{"compound": "MgLa2Y", "space_group": "P4mm", "system": "(110) surface, 7.8 Å film", "method": "HSE06", "computed bandgap energy [eV]": 0.0}
{"compound": "SnTeS4", "space_group": "C2/m", "system": "2D sheet, 3 layers thick", "method": "HSE06+D3", "computed bandgap energy [eV]": 1.3}
{"compound": "CoLa2Ba2Te2O12", "space_group": "R-3", "method": "r²SCAN", "computed bandgap energy [eV]": 1.6}
{"compound": "potassium hexafluoronickelate(IV)", "space_group": "Fm-3m", "system": "(110)-oriented surface, 5.7 Å slab", "method": "r²SCAN", "computed bandgap energy [eV]": 2.6}
{"compound": "Al3PdRh2Zr3", "space_group": "P-62m", "system": "(10-10)-oriented surface, 6.2 Å slab", "method": "TASK", "computed bandgap energy [eV]": 0.0}
{"compound": "Sn2In3PdCa3", "space_group": "P-62m", "system": "(10-10)-oriented surface, 6.5 Å slab", "method": "r²SCAN", "computed bandgap energy [eV]": 0.0}
{"compound": "AuLiP2", "space_group": "C2/m", "system": "(010)-oriented surface, 4.8 Å slab", "method": "LDA", "computed bandgap energy [eV]": 1.2}
{"compound": "BaGaAlTe4", "system": "(100) film, about 8 Å thick (on the ordered crystal's own axes), with S for the outermost Te", "method": "r²SCAN", "computed bandgap energy [eV]": 2.6}
{"compound": "Sc8C2O", "space_group": "C2/m", "system": "(110)-oriented surface, 11.2 Å slab", "method": "HSEsol", "computed bandgap energy [eV]": 0.0}
{"compound": "SnInCu", "space_group": "P42/mmc", "system": "(101)-oriented surface, 3.6 Å slab", "method": "HSE12", "computed bandgap energy [eV]": 0.0}
{"compound": "silver chromium thiophosphate", "space_group": "P2/c", "method": "HSE03", "remark": "not the ground state", "computed bandgap energy [eV]": 1.9, "measured": "optical gap = 1.32 eV (300 K, absorption onset from transmission and reflection)"}
{"compound": "V2TiC2", "space_group": "R-3m", "system": "(11-20)-oriented surface, 8.8 Å slab", "method": "HSE06", "computed bandgap energy [eV]": 0.0}
{"compound": "Ni4YSb2", "space_group": "P42/mnm", "system": "(100)-oriented surface, 11.1 Å slab", "method": "HSE06", "computed bandgap energy [eV]": 0.0}
{"compound": "ordered OsSi0.5Ge0.5", "space_group": "P21", "method": "TPSS", "computed bandgap energy [eV]": 0.4}
{"compound": "Ni5O8", "space_group": "C2/m", "system": "(100)-oriented surface, 9.0 Å slab", "method": "HSE06", "remark": "not the ground state", "computed bandgap energy [eV]": 2.1}
{"compound": "Ti6Ta2Mo", "space_group": "P-3", "system": "(11-20) surface, 3.9 Å film", "method": "r²SCAN+SOC", "computed bandgap energy [eV]": 0.0}